Computed values

[GW (G0W0@PBE)] Mg3ZnO4 [#65], under uniaxial strain of -0.8% in the [010] direction: calculated E_g = 5.29 eV
[GGA-PBEsol] Rb2SiF6 [Fm-3m], on the lattice of K2SiF6 (remark: doubtful): hole conductivity effective mass (directional harmonic mean) = 6.532 mₑ
[r²SCAN] AlAg [Pm-3m]: mean atomic volume = 16.3 Å^3/atom [observed: AlAg (R-3m): volume = 17.18 Å³/atom (diffraction)]
[GGA-PBEsol] TiAu [#51], under 9 GPa: magnetic moment per atom = 0.17 μB per atom
[LDA] WMoS4 [P-6m2], +3.6% shear strain between [1-100] and [0001]: calculated E_g = 0.77 eV [observed: unstrained WMoS4 (alloy, P63/mmc): band gap = 1.4 eV (photoluminescence at ambient conditions)]
[GGA-PBEsol] ZrAu [#221]: mean Fermi velocity ⟨v_F⟩ = 3.616 10⁵ m/s
[GGA-PBEsol] Cu [Fm-3m]: mean atomic volume = 11.3 Å^3/atom [observed: volume = 11.81 Å³/atom (diffraction)]
[GGA-PBE] TaNbVN3 [#174], (0001) biaxial strain, ε = -4.5%: E(ε) − E(0) = 91.95 meV per atom, average in-plane normal stress (+ tensile, − compressive) = -31.33 GPa
[PET-OMAD-S (machine-learned potential)] TaWGe [#156] (remark: without LO-TO splitting): highest Γ-point phonon frequency = 224 cm⁻¹
[GGA-PBE] ZrTiN2 [#187]: DOS near E_F (about ±0.2 eV) = 0.616 states/eV per atom, mean Fermi velocity ⟨v_F⟩ = 2.717 10⁵ m/s, electron spin polarization in an energy window around E_F = 24.24 %, maximum local spin moment = 0.303 μB
[LDA] Mg2Bi [#139]: heat of formation = -0.07 eV per atom
[HSE06@PBE] InGa2AlO6 [#8], under uniaxial strain of +2% in the [010] direction: calculated E_g = 3.94 eV